Measurements on VTa2O6 (P42/mnm) find a volume of 11.05 Å³/atom (diffraction). At the HSE level, VTa2O6 in P4_2/mnm shows a cell volume per atom of 11.6 Å^3/atom.
According to r²SCAN, a neutral vacant Tb site in Au2TbLa3As4 in R-3m (Tb-rich regime) has an E_f of 4.96 eV.
According to the study of a defect (r2SCAN, against HSE06's band edges), a H interstitial in Mo3Sc2O12 in R-3c has an energy of formation of the defect with the Fermi energy at the gap centre, in the growth limit that favours it of 0.26 eV.
According to r²SCAN, a (110)-oriented surface of Zn2Fe3B in P4_132 has a surface energy per unit area of 2.03 J/m2.
At the r²SCAN level, Ga2ZnGeAsP3 in Cm shows a bulk elastic modulus of 82 GPa.
According to HSE, Mn2Nd2Ca2O9 in P321 (remark: 4f levels left out) has a calculated bandgap of 4.05 eV.
At the r2SCAN+rVV10 level, orthorhombic CuGeO3 in Pmma shows a maximum local magnetic moment of 0.69 μ_B, a saturation magnetization of 0.00 T and an energy change from FM to the most stable non-FM ordering of -24 meV per magnetic atom.
According to r²SCAN, TiMg3LaKSb2TeO15 in P-3 has an E_form of -2.40 eV atom⁻¹.
At the r²SCAN level, InPt4Hf4Sb3 in P-43m shows a cell volume per atom of 21.5 Å^3/atom.
According to r2SCAN+U, a (010)-oriented surface of Al2MnNiBe2O8 in P2_1/m (remark: may be polar) has a surface energy per unit area of 2.17 J/m2.
At the r²SCAN level, TiMg2B4F in R-3m shows an E_form of -1.00 eV atom⁻¹.
At the r²SCAN level, a (010)-oriented surface of La2Ba3GeS4 in Cm shows an ionization energy of 2.86 eV.